Formula	Symmetry	System	Method	Band gap by G0W0 from r2SCAN [eV]	Least direct gap within one spin by G0W0 from r2SCAN [eV]	Splitting of the conduction edge between the spins by G0W0 from r2SCAN [eV]	Splitting of the valence edge between the spins by G0W0 from r2SCAN [eV]	experiment
CrSBr	Pmmn	start: r²SCAN	G₀W₀@r2SCAN	1.97	1.99	0.84	0.65	optical gap 1.34 eV (295 K, exciton resonance from polarised reflectance)
CaMn2Sb2	P-3m1	start: r²SCAN	G₀W₀@r2SCAN	0.94	1.85	0.00	0.00	-